First-principles data

Task: estimate the HSE06@PBE result for the (112̄0) face of MgGeN₂ (magnesium germanium nitride) (space group P3m1) (9.6 Å film).
Answer: calculated band gap 2.06 eV
Measurements on MgGeN2 (Pna21) find a band gap of 4.28 eV (film, optical transmittance).